Calculated properties

Within GGA-PBEsol, InGa2AsSb2 in P3m1 is found to have a lowest optical-branch frequency at the BZ center (negative for an imaginary mode) of 33.42 cm^-1.
Within MS2, BaAg2Al in R-3m is found to have an electronic DOS in a window of about ±0.2 eV centered on the Fermi energy of 0.553 states/eV per atom and an average vF of 5.771 10⁵ m/s.
Within GGA-PBEsol, GaB3P3Sb in Cm (remark: without LO-TO splitting) is found to have a highest phonon wavenumber at q = 0 (without LO–TO splitting) of 727 cm^-1.
KNaTl2Br4 in P2/m was studied in GGA-PBEsol, where its directionally averaged hole effective mass (harmonic mean) equals 0.825 m_e, its Hill shear modulus equals 8.15 GPa, its aggregate Young's modulus Y (VRH) equals 21.40 GPa, its VRH Poisson's ratio equals 0.313 and its vL (polycrystal) equals 2.456 km/s.
BiSbSiO5 in Cm was studied in GGA-PBEsol, where its formation energy per atom equals -1.9 eV/atom.
Pb2ScTaO6 in P4/mmm was studied in GGA-PBEsol (remark: doubtful), where its directionally averaged hole effective mass (harmonic mean) equals 0.487 m_e.
Within OFR2, Ta2WN3 in Amm2 (remark: doubtful: it includes the strain energy of another functional's geometry) is found to have a formation energy per atom of -1.0 eV/atom.
B1 AlN (-1% biaxial strain in the (111) plane) was studied in N12, where its volume per atom equals 8 A^3/atom. When unstrained AlN (P63mc) is measured, the volume is 10.43 Å³/atom (diffraction).
YSc3C2Se2 in P3m1 was studied in SevenNet-0 (machine-learned potential), where its elastic stiffness coefficient c44 equals 63.63 GPa, its VRH Poisson's ratio equals 0.265, its vL (polycrystal) equals 6.297 km/s, its vt (polycrystal) equals 3.561 km/s and its θD from elastic constants equals 456.1 K.
ScAl3N4 in R3m (-0.75% biaxial strain in the (0001) plane) was studied in GGA-PBEsol, where its E(ε) − E(0) equals 1.636 meV per atom and its average in-plane stress (tensile positive) equals -3.109 GPa.
ZrPtGe in F-43m was studied in r2SCAN-L, where its volume per atom equals 20 A^3/atom. Experimentally, ZrPtGe (Pnma) has a volume of 16.91 Å³/atom (295 K, diffraction).
Mg2MoO5 in Cmcm was studied in r2SCAN+D3(BJ)-ATM, where its directionally averaged hole effective mass (harmonic mean) equals 1.749 m_e.
Cu2InAlO4 in P2/m was studied in HLE17, where its theoretical band gap equals 1.5 eV.
TaNbIr4Al6 in I4/mmm was studied in GGA-PBEsol, where its lowest optical-branch frequency at the BZ center (negative for an imaginary mode) equals 91.76 cm^-1.
Within rev-vdW-DF2, Zr2TiSe4S2 in C2/m (remark: doubtful: it includes the strain energy of another functional's geometry) is found to have a formation energy per atom of -1.4 eV/atom.
Within LDA+SOC, LaCr2Ge2C in P4/mmm is found to have a net magnetization of 0.3 μB per atom.
V5Ir in Cmmm was studied in LDA, where its volume per atom equals 13 A^3/atom.
Within HSE06, RbNiAsF6 in P3 is found to have a lowest optical-branch frequency at the BZ center (negative for an imaginary mode) of 59.25 cm^-1.
La2CoRhSi6 in Amm2 was studied in HSE06, where its K0 equals 128 GPa.
Within GGA-PBEsol, Gd3GaO in P-4m2 is found to have a θD from elastic constants of 288.8 K.
BaYB2O6 in R-3 was studied in GGA-PBEsol (remark: without LO-TO splitting), where its highest phonon wavenumber at q = 0 (without LO–TO splitting) equals 1234 cm^-1.
W2CuPt in P4/mmm was studied in LDA, where its theoretical band gap equals 0.0 eV.
Within GGA-PBEsol, AgLiHgSiS4 in I-4 is found to have a directionally averaged hole effective mass (harmonic mean) of 1.314 m_e, a Hill shear modulus of 18.60 GPa, an aggregate Young's modulus Y (VRH) of 50.03 GPa, an elastic stiffness coefficient c11 of 73.24 GPa and an elastic stiffness coefficient c12 of 50.37 GPa.
Within r²SCAN, Ga2Al3PN4 in R3m is found to have a formation energy per atom of -0.8 eV/atom.